P (No. 220) | DFT (PBE) | formation energy from the elements 0.45 eV per atom [observed: P (red): formation enthalpy -4.17 kcal/mol (298 K, relative to white phosphorus)]
Ga₂BaSiSe₆ (No. 1) | DFT (PBE) | magnetization M 0.00 Bohr magnetons per atom
CsAlO2 (Fd-3m) | r2SCAN+rVV10 | volume per atom 16.6 Å³ per atom [observed: volume 16.60 Å³/atom (diffraction)]
cesium silver bromide (CsAgBr₂) (No. 63) | HSEsol | formation energy from the elements -1.22 eV per atom